DFT results

* YScGaN3 [Imm2]: DFT-PBEsol m_e* 0.34 m_e
* SrFCl [F-43m]: PET-OMAD-S (machine-learned potential) mean atomic volume 22.3 Å3/atom [experiment: SrFCl (P4/nmm): volume = 19.74 Å³/atom (diffraction)]
* HfTi2Nb3C5N [Cm], [001]–[010] shear strain: +4.5%: DFT-PBEsol mean nearest-neighbor separation 2.144 Å, shortest N–neighbor distance in the first coordination shell 2.116 Å, first-shell N bond distance (max.) 2.352 Å
* SnSi2GeO8 [P-1]: DFT-PBEsol m_e* 0.31 m_e
* P2Se3 [R-3m]: PBE+D3(BJ) elastic constant C44 25.11 GPa, Hill-averaged Poisson ratio 0.215, isotropic aggregate V_P 4.322 km/s, aggregate shear-wave velocity V_S 2.603 km/s, Debye temperature Θ_D from the average sound velocity 315.1 K
* Li4AlGa3O8 [P-3m1]: DFT-PBE mean atomic volume 10.9 Å3/atom
* Cu2AlGaO4 [P-3m1]: DFT-PBE minimum optical phonon frequency ω_min at the Γ point (imaginary modes negative) 60.99 cm-1, orientationally averaged electronic relative permittivity ε_r,∞ 5.643, directionally averaged long-wavelength refractive index 2.375
* WMo [Cmmm], uniaxial strain ε = +1.6% along [001]: EAM (force field) (remark: without LO-TO splitting) highest phonon wavenumber at q = 0 (without LO–TO splitting) 258 cm-1
* NiO [P4/nmm]: LDA (VWN) density of states within about 0.4 eV of the Fermi energy 0.910 states/eV per atom
* Mg2Cd4S3Se3 [P3m1], at p = 6 GPa: HSE06@PBE calculated band-gap energy 2.07 eV
* TiMoH [Cm]: DFT-r2SCAN density of states within about 0.2 eV of the Fermi energy 0.702 states/eV per atom, ⟨v_F⟩ 3.663 10⁵ m/s
* TaSbSe5 [Cmcm]: DFT-PBEsol density 3.681 g/cm^3, mean nearest-neighbor separation 2.526 Å, lattice parameter along the a axis 8.351 Å, unit cell dimension b 15.88 Å, c 9.492 Å, mean Se-site bond distance (CN = 2) 2.671 Å
* Ga2AsP [Cm]: DFT-PBEsol mean atomic volume 21.3 Å3/atom
* L11 CoPt [R-3m], collinear AFM, moments changing sign from one (0001) plane to the next: DFT-PBEsol total magnetic moment per atom 0.00 μB per atom [experiment: CoPt (tetragonal, P4/mmm): saturation moment per atom = 1.18 μB]
* CeAl4 [I4/mmm]: DFT-PBEsol (remark: doubtful) density of states within about 0.2 eV of the Fermi energy 1.464 states/eV per atom, spin polarization near E_F 46.72 %
* MnP-type NiSi [Pnma], -1.5% biaxial (001) strain at constant perpendicular cell length: DFT-r2SCAN density of states within about 0.2 eV of the Fermi energy 0.238 states/eV per atom, energy difference ΔE with respect to the unstrained lattice 8.112 meV atom⁻¹, average in-plane normal stress (+ tensile, − compressive) -7.268 GPa
* SrPbZrTiO6 [Pmm2], on the lattice of BaSrZrTiO6: DFT-PBEsol calculated band-gap energy 2.30 eV
* NbMoS3Se [P3m1], at p = 6 GPa: DFT (LDA) mean atomic volume 16.8 Å3/atom
* wurtzite GaAs [P63mc]: DFT-r2SCAN elastic constant C13 27.04 GPa, elastic constant C33 173.8 GPa, elastic constant C44 37.32 GPa, Hill-averaged Poisson ratio 0.235, empirically estimated Vickers hardness 7.056 GPa, isotropic aggregate V_P 5.058 km/s [experiment: GaAs (F-43m): Poisson's ratio = 0.25, Knoop hardness = 731 kgf/mm² (298 K), longitudinal speed of sound = 5.24 km/s]
* YScO3 [R-3c]: DFT-r2SCAN density 4.853 g/cm^3, mean nearest-neighbor separation 2.101 Å, lattice parameter along the a axis 5.635 Å, c 13.58 Å, mean Y-site bond distance (CN = 3) 2.184 Å [experiment: YScO3 (perovskite, Pnma): density = 4.931 g/cm³ (from unit-cell volume)]
* pseudobrookite MgTi2O5: DFT-r2SCAN calculated band-gap energy 3.34 eV [experiment: band gap = 3.4 eV (pseudobrookite)]
* Sn3GeSe4 [P4/mmm]: DFT-HSE06 calculated band-gap energy 0.00 eV
* TiNbSi2 [Cmmm], under biaxial strain of +1.2% in the (001) plane: DFT-PBEsol minimum optical phonon frequency ω_min at the Γ point (imaginary modes negative) 67.60 cm-1
* AgCuIn2Se4 [Fmm2]: DFT-r2SCAN (remark: doubtful: it includes the strain energy of another functional's geometry) relative energy vs. I-4 ordering 1.460 meV atom⁻¹